Simulation summary

Crystal	Space group	System	expt.	Method	Remark	Result
hexagonal La2O3	P-3m1	-	La2O3 (C-form, Ia-3): optical gap = 5.6 eV (film, onset of strong absorption, UV absorption edge)	hybrid DFT (HSE06)	-	computed Eg^dir 5.460 eV
zirconium disulfide	P-3m1	-	highest zone-centre phonon = 335 cm⁻¹ (Raman at room temperature)	PBE+D3(BJ)	without LO-TO splitting	highest Γ-point phonon frequency 324 1/cm
GeMg2O2Se2	Cm	-1.5% uniaxial strain along [010]	-	PET-OMAD-S (machine-learned potential)	-	V/N 20 Å3/atom
Co6NbW	P-6m2	-1.2% biaxial strain in the (0001) plane	-	DFT (PBE)	-	computed band gap 0.0 eV
CdZn2Se3	P3m1	-	-	Stillinger-Weber (force field)	-	C44 24.19 GPa
antimony triiodide	-	freestanding sheet	-	DFT (LDA)	-	E_vac − E_VBM 6.2 eV
AgAu3In	P3m1	+1% biaxial strain in the (0001) plane	-	DFT (LDA)	-	perpendicular strain ε⊥ along the (0001) normal -0.928 %
AgCuS	Cmcm	+1.2% uniaxial strain along [100]	unstrained AgCuS (room-temperature orthorhombic (beta), Cmc21): band gap = 0.9 eV (optical diffuse reflectance)	HSEsol	-	computed band gap 1.2 eV